Zr2CuC (P63/mmc) was studied in r²SCAN, where its atomic volume equals 15.9 Å^3/atom. orthorhombic Fe4LuGe2 (No. 58) was studied in r²SCAN, where its density equals 8.82 g cm⁻³, its energy above the convex hull of competing phases equals 22 meV atom⁻¹, its crystal binding energy relative to isolated atoms equals 4.67 eV atom⁻¹ and its electronic density of states at the Fermi level N(EF) equals 0.45 per eV per atom. Within r²SCAN, triclinic ordered Ga2Se2.5S0.5 (No. 1) is found to have a computed band gap of 1.68 eV. full-Heusler TiCo2Si was studied in r2SCAN+rVV10, where its computed band gap equals 0.00 eV. LiCuFeF6 (Pc) was studied in r²SCAN, where its atomic volume equals 10.9 Å^3/atom. Within PBE, trigonal Be2ZrH2 (No. 164) is found to have an atomic volume of 8.4 Å^3/atom. Mn2O3 (C2/m) was studied in r2SCAN+U+rVV10, where its atomic volume equals 10.6 Å^3/atom. When Mn2O3 (Ia-3) is measured, the volume is 10.43 Å³/atom (diffraction). orthorhombic Ni2NaGeO6 (No. 63) was studied in r2SCAN+rVV10 (remark: the magnetic order is undecided), where its maximum local magnetic moment equals 0.48 μB, its volume magnetization μ0M equals 0.00 T, its modulus of the electron spin polarization P(EF) equals 0.0 % and its energy of the lowest non-ferromagnetic order relative to the ferromagnetic state equals 0.0 meV per magnetic atom. tetragonal silver sulphide (Ag2S) (No. 141) was studied in r2SCAN+D4, where its ΔEf equals -0.10 eV atom⁻¹. When Ag2S (β, acanthite, P21/c) is measured, the formation enthalpy is -7.6 kcal/mol, or -0.11 eV/atom. Within r²SCAN, KLaSiSe4 (P21) is found to have a density of 4.15 g cm⁻³ and a crystal binding energy relative to isolated atoms of 4.30 eV atom⁻¹. Within r²SCAN, cubic PdKF3 (No. 227) is found to have an atomic volume of 16.9 Å^3/atom. Within r2SCAN+U, La2CuFeO6 (P21/c) is found to have a ΔEf of -2.60 eV atom⁻¹. mottramite (lead copper vanadate hydroxide) was studied in r²SCAN, where its magnetic moment equals 0.00 μB per atom. Within r²SCAN, Pt2Sb (I4/mcm) is found to have a density of 14.98 g cm⁻³, a crystal binding energy relative to isolated atoms of 4.84 eV atom⁻¹ and an electronic density of states at the Fermi level N(EF) of 0.48 per eV per atom. spinel cadmium indium selenide was studied in HSE06, where its atomic volume equals 26.7 Å^3/atom. Within r2SCANh, cubic RhBa2Li (No. 225) is found to have an atomic volume of 30.1 Å^3/atom. Within r²SCAN, hexagonal OsZrSi (No. 189) (spin-unpolarized) is found to have a G-modulus of 119 GPa and a Young's modulus E of 304 GPa. Within HSE06, fluorite-type tin dioxide is found to have a computed minimum direct band gap of 3.34 eV, a density of 7.79 g cm⁻³ and an energy above the convex hull of competing phases of 306 meV atom⁻¹. As measured, SnO2 (cassiterite, P42/mnm) has a density of 7 g/cm³ (synthetic). As measured, SnO2 (rutile, P42/mnm) has a band gap of 3.8 eV (powder, UV-vis-NIR diffuse reflectance). Within r2SCAN+rVV10, ilmenite-type cadmium titanate is found to have a ΔEf of -2.60 eV atom⁻¹. As measured, CdTiO3 (R-3) has a formation enthalpy of -1186.6 kJ/mol (hexagonal, 298 K). Within r²SCAN, MnFe2GaN4 (I-42m) is found to have a ΔEf of -0.28 eV atom⁻¹. hexagonal NbPbS2 (No. 194) was studied in r2SCAN+rVV10, where its magnetic moment equals 0.00 μB per atom. Within r2SCAN+rVV10, orthorhombic RhCo2Cl6 (No. 58) is found to have a magnetic moment of 0.00 μB per atom. monoclinic BeAu7 (No. 12) was studied in r²SCAN, where its ΔEf equals -0.01 eV atom⁻¹. Within PBE, hexagonal Lu3NaCsF11 (No. 187) is found to have a computed minimum direct band gap of 5.83 eV. Within r²SCAN, tetragonal Pb9Rb4 (No. 107) is found to have a magnetic moment of 0.00 μB per atom. trigonal Mg2NaPCl2 (No. 164) was studied in G0W0 with the Bethe-Salpeter equation (from r2SCAN) (remark: estimated for the indirect exciton, with the direct one at 4.04 eV), where its computed optical gap E_opt from G_0W_0 plus the Bethe-Salpeter equation equals 3.82 eV. GeS2 (P42/nmc) (start: r²SCAN) was studied in G0W0@r2SCAN, where its minimum direct G0W0 band gap (r2SCAN starting point) equals 2.92 eV and its smallest vertical gap minus band gap by single-shot GW on r2SCAN orbitals equals 0.18 eV. Within r2SCAN+rVV10, monoclinic Cr2MnSe4 (No. 12) is found to have a magnetic moment of 0.00 μB per atom. Within r²SCAN, rhombohedral Cd2KIO6 (No. 146) is found to have a decomposition energy per O2 released of 0.69 eV per molecule and a mass loss as O2 in the first decomposition step of 3.3 %. antifluorite dipotassium oxide (No. 225) was studied in r2SCAN+rVV10, where its density equals 2.48 g cm⁻³, its energy above the convex hull of competing phases equals -214 meV atom⁻¹ and its crystal binding energy relative to isolated atoms equals 2.78 eV atom⁻¹. In experiments on K2O (Fm-3m), the density is 2.32 g/cm³ (CaF2 type) and the cohesive energy is 2.72 eV per atom (heats of formation). Within r²SCAN, tetragonal EuN2H4 (No. 141) is found to have a maximum local magnetic moment of 6.72 μB, a volume magnetization μ0M of 1.02 T, a modulus of the electron spin polarization P(EF) of 91 % and an energy of the lowest non-ferromagnetic order relative to the ferromagnetic state of 6 meV per magnetic atom. Within PBE, Gd2Be2O4Te (C222) is found to have a magnetic moment of 0.00 μB per atom.